Simulation summary

Al5 Co1 Ni1 Ru3 [P4mm, #99], 12 GPa by r²SCAN -> D(E) averaged from about 0.2 eV below to about 0.2 eV above EF 0.481 states/eV per atom
B11 TiAu [P4/nmm] by BEEF-vdW -> D(E) averaged from about 0.2 eV below to about 0.2 eV above EF 0.535 states/eV per atom, mean Fermi speed 3.921 10⁵ m/s
Ag1 In4 Ta5 [P4/mmm, #123] by GGA-PBEsol -> D(E) averaged from about 0.2 eV below to about 0.2 eV above EF 0.575 states/eV per atom
Nb₂AlC MAX phase, uniaxial strain ε = +2.4% along [112̄0] by GGA-PBEsol -> D(E) averaged from about 0.2 eV below to about 0.2 eV above EF 0.401 states/eV per atom, strain energy per atom 6.433 meV per atom, longitudinal stress in uniaxial tension (+) or compression (−) 6.074 GPa
Ba1 Cu1 Mg1 [P4/nmm, #129] by MS2 -> D(E) averaged from about 0.2 eV below to about 0.2 eV above EF 0.771 states/eV per atom
SrPdIrAl5 [Imm2] by r2SCAN+rVV10 -> D(E) averaged from about 0.2 eV below to about 0.2 eV above EF 0.383 states/eV per atom
Bi1 Ca1 S1 Se1 [R3m, #160] by BEEF-vdW -> D(E) averaged from about 0.2 eV below to about 0.2 eV above EF 0.624 states/eV per atom, mean Fermi speed 3.744 10⁵ m/s
Ni7 Pt1 [P6̄m2, #187], +2.4% equibiaxial strain in (0001) by MS-B86bl -> D(E) averaged from about 0.2 eV below to about 0.2 eV above EF 0.928 states/eV per atom, spin polarization near the Fermi level -64.28 %, maximum local spin moment 0.814 Bohr magnetons
As2 Li1 Pd1 Sr2 [P6̄m2, #187], uniaxial strain ε = +1% along [010] by r²SCAN -> D(E) averaged from about 0.2 eV below to about 0.2 eV above EF 0.476 states/eV per atom, strain energy per atom 0.762 meV per atom, longitudinal stress in uniaxial tension (+) or compression (−) 1.075 GPa
Fe1 Pd1 Pt6 [Pmm2, #25] by GGA-PBEsol -> D(E) averaged from about 0.2 eV below to about 0.2 eV above EF 1.262 states/eV per atom, spin polarization near the Fermi level -13.01 %, maximum local spin moment 3.235 Bohr magnetons
Ge3 S4 Te2 [P3̄m1, #164] by HSE -> D(E) averaged from about 0.2 eV below to about 0.2 eV above EF 0.414 states/eV per atom
Ba1 Ge1 Ir1 O6 [P312, #149], +1% equibiaxial strain in (0001) by N12 -> D(E) averaged from about 0.2 eV below to about 0.2 eV above EF 0.445 states/eV per atom, spin polarization near the Fermi level 44.47 %, maximum local spin moment 1.237 Bohr magnetons, strain energy per atom 2.031 meV per atom, ⟨σ∥⟩ (tension positive) 2.539 GPa
Co1 Ni1 Pt1 [P3m1, #156], -1.5% equibiaxial strain in (112̄0) by GGA-PBEsol -> D(E) averaged from about 0.2 eV below to about 0.2 eV above EF 1.155 states/eV per atom, mean Fermi speed 3.273 10⁵ m/s, spin polarization near the Fermi level -69.89 %, maximum local spin moment 1.799 Bohr magnetons, strain energy per atom 8.298 meV per atom, ⟨σ∥⟩ (tension positive) -7.267 GPa
Cd1 Co1 La2 Mg1 [P4/mmm, #123] by AM05 -> D(E) averaged from about 0.2 eV below to about 0.2 eV above EF 0.831 states/eV per atom
δ-AuSn [P6₃/mmc, #194], +1.5% [0001] uniaxial strain, lateral dimensions fixed by GGA-PBEsol -> D(E) averaged from about 0.2 eV below to about 0.2 eV above EF 0.333 states/eV per atom, mean Fermi speed 11.52 10⁵ m/s, longitudinal stress in uniaxial tension (+) or compression (−) 2.394 GPa
MoPt4 [I4/m], +1.2% biaxial strain in the (001) plane by GGA-PBEsol -> D(E) averaged from about 0.2 eV below to about 0.2 eV above EF 0.910 states/eV per atom, strain energy per atom 5.079 meV per atom, ⟨σ∥⟩ (tension positive) 4.509 GPa
Co3CuAl4 [P2/m], +1.2% uniaxial strain along [001] by GGA-PBEsol -> D(E) averaged from about 0.2 eV below to about 0.2 eV above EF 0.554 states/eV per atom, strain energy per atom 1.202 meV per atom, longitudinal stress in uniaxial tension (+) or compression (−) 2.961 GPa
Ba1 Ir1 O6 Si1 [P312, #149], shear strain of +2.25% between the [0001] and [112̄0] directions by r²SCAN -> D(E) averaged from about 0.2 eV below to about 0.2 eV above EF 0.188 states/eV per atom, spin polarization near the Fermi level 64.55 %, maximum local spin moment 1.520 Bohr magnetons, strain energy per atom 0.833 meV per atom, shear stress 0.806 GPa
B2 PbS, 3 GPa by r2SCAN+D3(BJ) -> D(E) averaged from about 0.2 eV below to about 0.2 eV above EF 0.284 states/eV per atom, mean Fermi speed 4.746 10⁵ m/s
Ag1 Ni1 Sn1 [F4̄3m, #216] by WC -> D(E) averaged from about 0.2 eV below to about 0.2 eV above EF 0.521 states/eV per atom, mean Fermi speed 8.315 10⁵ m/s
Co5 Fe2 Ni1 [I4/mmm, #139] by GGA-PBEsol -> D(E) averaged from about 0.2 eV below to about 0.2 eV above EF 1.028 states/eV per atom, spin polarization near the Fermi level -55.92 %, maximum local spin moment 2.540 Bohr magnetons, MAE per atom (> 0 for easy axis) -0.008 meV per atom, magnetocrystalline anisotropy constant K (K > 0 for an easy axis) -0.128 MJ/m³, μ_orb of the most magnetic element 0.047 Bohr magnetons
Fe1 Si2 [P6/mmm, #191] by r2SCAN+rVV10 -> D(E) averaged from about 0.2 eV below to about 0.2 eV above EF 0.456 states/eV per atom, mean Fermi speed 6.001 10⁵ m/s, spin polarization near the Fermi level -33.95 %, maximum local spin moment 2.789 Bohr magnetons, energy difference ΔE with respect to the Cmce phase 628.9 meV per atom
Al1 Ca2 Ir1 O6 [C2/m, #12] by r²SCAN -> D(E) averaged from about 0.2 eV below to about 0.2 eV above EF 0.312 states/eV per atom, spin polarization near the Fermi level -92.76 %, maximum local spin moment 1.083 Bohr magnetons
Ca2 Co2 O5 [P4/mmm, #123] by GGA-PBEsol (remark: not the ground state; doubtful) -> D(E) averaged from about 0.2 eV below to about 0.2 eV above EF 0.842 states/eV per atom, spin polarization near the Fermi level -69.82 %, maximum local spin moment 1.176 Bohr magnetons
Ti2Mo2Ru [I4/mmm], +2.4% uniaxial strain along [100], other dimensions held by DFT-LDA -> D(E) averaged from about 0.2 eV below to about 0.2 eV above EF 0.514 states/eV per atom
Bi1 Ge1 Ta1 [P4/nmm, #129] by SCAN -> D(E) averaged from about 0.2 eV below to about 0.2 eV above EF 0.324 states/eV per atom
Ca1 Cu2 Sn2 [I4/mmm, #139] by r²SCAN -> D(E) averaged from about 0.2 eV below to about 0.2 eV above EF 0.320 states/eV per atom, energy difference ΔE with respect to the C2/m phase 40.67 meV per atom
Fe1 Ge2 [I4/mcm, #140], uniaxial strain ε = +1% along [100] by GGA-PBEsol (remark: doubtful: the average over energy may be far from the value at the Fermi level itself, and can even change the other way) -> D(E) averaged from about 0.2 eV below to about 0.2 eV above EF 0.483 states/eV per atom
Co1 Ni1 Si2 [P2₁, #4], shear strain of +5.4% between the [010] and [001] directions by LDA (VWN) -> D(E) averaged from about 0.2 eV below to about 0.2 eV above EF 0.405 states/eV per atom
Sb1 U1 [P6₃/mmc, #194], initial structure: wurtzite by MS0 -> D(E) averaged from about 0.2 eV below to about 0.2 eV above EF 0.806 states/eV per atom, mean Fermi speed 1.511 10⁵ m/s, spin polarization near the Fermi level 78.98 %, maximum local spin moment 2.701 Bohr magnetons, energy relative to the rock-salt phase 362.6 meV per atom; vs measured: Sb1 U1 (Fm-3m): ordered moment = 2.8 μB (for U)
Ag2 P1 Sb1 Sr2 [P6̄m2, #187], +1.5% equibiaxial strain in (101̄0) by GGA-PBEsol (remark: doubtful: the average over energy may be far from the value at the Fermi level itself, and can even change the other way) -> D(E) averaged from about 0.2 eV below to about 0.2 eV above EF 0.054 states/eV per atom
P1 Ru2 Si1 Sr1 [I4mm, #107] by GGA-PBEsol -> D(E) averaged from about 0.2 eV below to about 0.2 eV above EF 0.448 states/eV per atom